antiperovskite Y<sub>3</sub>InC, nitrogen replacing carbon, N doping level: 12.5% | r2SCAN+rVV10 | calculated HOMO-LUMO gap: 0.000 eV
FeOCl (space group Pmmn, no. 59), isolated sheet, 1 ML | rev-vdW-DF2 | electronic density of states near the Fermi level (within about 0.2 eV): 1.027 states/eV per atom | spin polarisation in the vicinity of the Fermi level: -45.88 % | largest on-site spin moment: 3.357 Bohr magnetons
akimotoite (MgSiO<sub>3</sub>), (10-11) facet, 7.8 Å thick | rigid-ion Morse (force field) | γ<sub>surf</sub>: 1.70 J/m^2
Hf<sub>2</sub>TiS<sub>3</sub>Se<sub>3</sub> (space group P3m1, no. 156), iodine replacing selenium (site 1 of 3), 1-in-12 replacement | DFT-PBEsol (remark: doubtful) | total spin moment per cell: 0.000 Bohr magnetons | largest on-site spin moment: 0.000 Bohr magnetons
cubic BaTiO<sub>3</sub> (space group Pm-3m, no. 221) | SevenNet-0 (machine-learned potential) | atomic volume: 13.1 A^3/atom [experimental value: volume = 13.61 Å³/atom (diffraction)]
MgZn<sub>2</sub>O<sub>3</sub> (space group Cmc2<sub>1</sub>, no. 36) | SevenNet-l3i5 (machine-learned potential) | atomic volume: 12.4 A^3/atom
W<sub>2</sub>Mo<sub>2</sub>S<sub>5</sub>Se<sub>3</sub> (space group Cm, no. 8), isolated sheet, 1 ML | DFT (LDA) (remark: doubtful) | electron affinity: 3.93 eV
B2 CsI, (110) facet, 15.9 Å thick | RPBE+D3(BJ) | ionisation energy: 4.87 eV [experimental value: CsI (Pm-3m): ionisation energy = 6.4 eV (photoemission threshold)]
tetragonal BaWO<sub>4</sub>, (001) facet, 6.5 Å thick | DFT-PBE | calculated band gap: 4.62 eV
gamma′-TaCo<sub>3</sub>, (111) facet, 10.4 Å thick | DFT (LDA) | electronic density of states near the Fermi level (within about 0.2 eV): 1.448 states/eV per atom
PtNiGe<sub>2</sub> (space group P2<sub>1</sub>/m, no. 11), (010) facet, 3.6 Å thick | DFT-PBEsol | γ<sub>surf</sub>: 1.19 J/m^2
orthorhombic ZnSiN<sub>2</sub> (space group Pna2<sub>1</sub>, no. 33), (010) facet, 9.4 Å thick | MACE-MPA-0 (machine-learned potential) | γ<sub>surf</sub>: 2.05 J/m^2
Au5Sn (space group R32), Zn substituting for Sn, 1 in 4 | DFT-PBE (remark: doubtful: it includes the strain energy of another functional's geometry) | ΔE<sub>sub</sub>: -0.13 eV
MgZnO2 (space group R-3m) | WC | calculated largest spacing between adjacent energy levels near the Fermi level: 2.182 eV | calculated HOMO-LUMO gap: 2.182 eV [experimental value: Mg0.5Zn0.5O (alloy): band gap = 4.5 eV (film, metastable solid solution)]
B<sub>2</sub>AsSb (space group R3m, no. 160), (11-20) facet, 3.6 Å thick | MACE-MPA-0 (machine-learned potential) | γ<sub>surf</sub>: 0.66 J/m^2
TiNbO<sub>4</sub> (space group F222, no. 22) | DFT-PBEsol | calculated band gap: 0.00 eV